According to MACE-MPA-0 (machine-learned potential), Pt3Ni4Ge4 (space group #156) (+2.4% [0001] uniaxial strain) has a strain energy E_s of 1.902 meV per atom and a uniaxial stress (+ tensile, − compressive) of 1.741 GPa. According to PBEsol+SOC, Na3Mn2BiO6 (space group C2/m) (at 15 GPa) has a magnetic moment of 0.00 μ_B/atom. At the MACE-MPA-0 (machine-learned potential) level, Re6CoNi (space group #187) shows a bulk modulus B_0 of 328 GPa. According to HSE06, Mo4AuGeC2 (space group #187) (-1.6% [11-20] uniaxial strain) has a density of states within about 0.2 eV of the Fermi energy of 0.396 states/eV per atom, a strain energy E_s of 2.965 meV per atom and a uniaxial stress (+ tensile, − compressive) of -4.542 GPa. At the rVV10 level, HfVSe3Te (space group #156) (at the lattice parameters of HfTaSe3Te) shows a magnetic moment of 0.19 μ_B/atom. At the SevenNet-0 (machine-learned potential) level, ordered Ba0.5Sr0.5Sn2 (space group #10) shows a formation enthalpy of -0.58 eV/atom. According to SG4, TaCu3Al (space group Cmcm) has a density of states within about 0.2 eV of the Fermi energy of 0.375 states/eV per atom. At the r²SCAN level, chalcopyrite zinc silicon diphosphide (+1.6% biaxial strain parallel to (001)) shows a volume per atom of 19.2 Å3/atom. At the r2SCAN+D3(BJ) level, coronene (C24H12) shows a volume per atom of 9.4 Å3/atom. Experiment gives C24H12 (P21/c) a volume of 9.92 Å³/atom (diffraction). According to r²SCAN, triple perovskite barium cobalt niobate has a magnetic moment of 0.20 μ_B/atom. Measurements on it find a saturation moment per atom of 0.14 μB (powder, in a saturating field, 0.64 K, high-field VSM). At the r2SCAN+rVV10 level, CsCaBiBr6 (space group #149) shows a calculated band gap of 3.98 eV. According to PET-OMat-S (machine-learned potential), Zr2TiWN4 (space group C2/m) has a lowest zone-center optical phonon frequency (negative if imaginary) of -82.21 cm^-1.